First-principles data

ZnBe5 (No. 191) by vdW-DF-cx (remark: doubtful: the result may have an error that comes from the set-up or the analysis; without LO-TO splitting) → highest phonon wavenumber at q = 0 (without LO–TO splitting) 940 cm⁻¹
MoW2Si6 (No. 12) by MACE-MPA-0 (machine-learned potential) (remark: without LO-TO splitting) → highest phonon wavenumber at q = 0 (without LO–TO splitting) 399 cm⁻¹
Hf2In2O7 (No. 12) by MACE-MPA-0+D3(BJ) (machine-learned potential) (remark: without LO-TO splitting) → highest phonon wavenumber at q = 0 (without LO–TO splitting) 841 cm⁻¹
Au3AgO2 (No. 166) by GGA-PBEsol (remark: without LO-TO splitting) → highest phonon wavenumber at q = 0 (without LO–TO splitting) 559 cm⁻¹
rock-salt TaC (No. 225) by r²SCAN (remark: without LO-TO splitting) → highest phonon wavenumber at q = 0 (without LO–TO splitting) 523 cm⁻¹
ordered W0.5Mo0.5N (No. 194) by MACE-MPA-0 (machine-learned potential) (remark: without LO-TO splitting) → highest phonon wavenumber at q = 0 (without LO–TO splitting) 604 cm⁻¹
rock-salt ZrN (No. 225), -0.75% biaxial strain in the (001) plane by PET-MAD-S 1.6 (machine-learned potential) (remark: without LO-TO splitting) → highest phonon wavenumber at q = 0 (without LO–TO splitting) 493 cm⁻¹
Al4TeSeS2 (P3m1) by SevenNet-l3i5+D3(BJ) (machine-learned potential) (remark: without LO-TO splitting) → highest phonon wavenumber at q = 0 (without LO–TO splitting) 521 cm⁻¹
Sc2CdO4 (No. 227), on the lattice of CdIn2O4 by MACE-MPA-0 (machine-learned potential) (remark: without LO-TO splitting) → highest phonon wavenumber at q = 0 (without LO–TO splitting) 535 cm⁻¹
ordered Cs0.5Na1.5Se3 (No. 8) by PET-MAD-S 1.6 (machine-learned potential) (remark: without LO-TO splitting) → highest phonon wavenumber at q = 0 (without LO–TO splitting) 257 cm⁻¹
TiCr2MnO6 (No. 146) by PET-OMat-S (machine-learned potential) (remark: without LO-TO splitting) → highest phonon wavenumber at q = 0 (without LO–TO splitting) 690 cm⁻¹
In2PAs (P-4m2) by LDA (remark: without LO-TO splitting) → highest phonon wavenumber at q = 0 (without LO–TO splitting) 306 cm⁻¹
GaAl5N6 (No. 157) by PET-OMat-S (machine-learned potential) (remark: without LO-TO splitting) → highest phonon wavenumber at q = 0 (without LO–TO splitting) 710 cm⁻¹
InBNP (No. 156) by GGA-PBEsol (remark: without LO-TO splitting) → highest phonon wavenumber at q = 0 (without LO–TO splitting) 927 cm⁻¹
ordered Ba0.5Ca0.5TiO3 (No. 99) by rigid-ion Morse (force field) (remark: doubtful: it relaxed to a cell whose proportions differ from the given one's by over 8%; without LO-TO splitting) → highest phonon wavenumber at q = 0 (without LO–TO splitting) 765 cm⁻¹
GaS (No. 166), +2.4% biaxial strain in the (0001) plane by r²SCAN+rVV10 (remark: without LO-TO splitting) → highest phonon wavenumber at q = 0 (without LO–TO splitting) 350 cm⁻¹; vs measured: GaS (3R rhombohedral R-3m): highest zone-centre phonon = 362 cm⁻¹ (film, Raman)
Ni2Sn (P63/mmc) by GGA-PBEsol (remark: without LO-TO splitting) → highest phonon wavenumber at q = 0 (without LO–TO splitting) 262 cm⁻¹
GaIn5N6 (No. 8) by GFN1-xTB (tight binding) (remark: without LO-TO splitting) → highest phonon wavenumber at q = 0 (without LO–TO splitting) 442 cm⁻¹
Zn2SeTe (P3m1) by PET-OMat-S+D3(BJ) (machine-learned potential) (remark: without LO-TO splitting) → highest phonon wavenumber at q = 0 (without LO–TO splitting) 213 cm⁻¹
B2NP (No. 156) by GGA-PBEsol (remark: without LO-TO splitting) → highest phonon wavenumber at q = 0 (without LO–TO splitting) 966 cm⁻¹
rock-salt CaSe by GGA-PBEsol (remark: without LO-TO splitting) → highest phonon wavenumber at q = 0 (without LO–TO splitting) 182 cm⁻¹; vs measured: highest zone-centre phonon = 168 cm⁻¹ (single crystal, infrared reflection)
Nb2Se5 (Pmm2) by MACE-MPA-0 (machine-learned potential) (remark: without LO-TO splitting) → highest phonon wavenumber at q = 0 (without LO–TO splitting) 215 cm⁻¹
A15 Nb3Si (No. 223), at 8 GPa by GGA-PBEsol (remark: without LO-TO splitting) → highest phonon wavenumber at q = 0 (without LO–TO splitting) 296 cm⁻¹
wurtzite InSb (P63mc) by LDA (remark: without LO-TO splitting) → highest phonon wavenumber at q = 0 (without LO–TO splitting) 180 cm⁻¹; vs measured: InSb (F-43m): highest zone-centre phonon = 179.5 cm⁻¹ (300 K, THz-TDS and far-FTIR reflectivity)
CsCl-type RbI, +2% biaxial strain in the (001) plane by GGA-PBE (remark: without LO-TO splitting) → highest phonon wavenumber at q = 0 (without LO–TO splitting) 43 cm⁻¹; vs measured: RbI (Fm-3m): highest zone-centre phonon = 76 cm⁻¹ (film, far-infrared transmission)
TiO2-II, +0.5% uniaxial strain along [001] by r²SCAN (remark: without LO-TO splitting) → highest phonon wavenumber at q = 0 (without LO–TO splitting) 821 cm⁻¹; vs measured: unstrained TiO2 (rutile, P42/mnm): highest zone-centre phonon = 826 cm⁻¹ (Raman)
ordered Si0.5Ge0.5 (No. 11), -2% biaxial strain in the (001) plane by r²SCAN (remark: without LO-TO splitting) → highest phonon wavenumber at q = 0 (without LO–TO splitting) 505 cm⁻¹; vs measured: Si0.5Ge0.5 (diamond-type random alloy, Fd-3m): highest zone-centre phonon = 490 cm⁻¹ (film, 300 K, Raman scattering)
ordered Sn0.5Si2.5N4 (No. 166) by GGA-PBEsol (remark: without LO-TO splitting) → highest phonon wavenumber at q = 0 (without LO–TO splitting) 904 cm⁻¹
V2Ti4HfN7 (No. 160) by PET-OMat-S (machine-learned potential) (remark: without LO-TO splitting) → highest phonon wavenumber at q = 0 (without LO–TO splitting) 583 cm⁻¹
ordered Ga0.5Al0.5Sb0.75As0.25 (No. 160) by GGA-PBE (remark: without LO-TO splitting) → highest phonon wavenumber at q = 0 (without LO–TO splitting) 341 cm⁻¹
GaBSb2 (No. 115) by PET-OMAD-S+D3(BJ) (machine-learned potential) (remark: without LO-TO splitting) → highest phonon wavenumber at q = 0 (without LO–TO splitting) 527 cm⁻¹
CsCl-type ScRu by GGA-PBEsol (remark: without LO-TO splitting) → highest phonon wavenumber at q = 0 (without LO–TO splitting) 220 cm⁻¹